{"formula": "Sb4S5Cl2", "sg": "#62", "xc": "r2SCAN+rVV10", "magnetic moment [μB per atom]": 0.0}
{"formula": "Ba2As2Se5", "sg": "#4", "observed": "band gap = 1.45 eV (monoclinic Ba2As2Se5 type, powder, diffuse reflectance)", "xc": "G0W0 from HSE06", "least direct gap by G0W0 from HSE06 [eV]": 2.12, "excess of the least direct gap over the band gap by G0W0 from HSE06 [eV]": 0.05}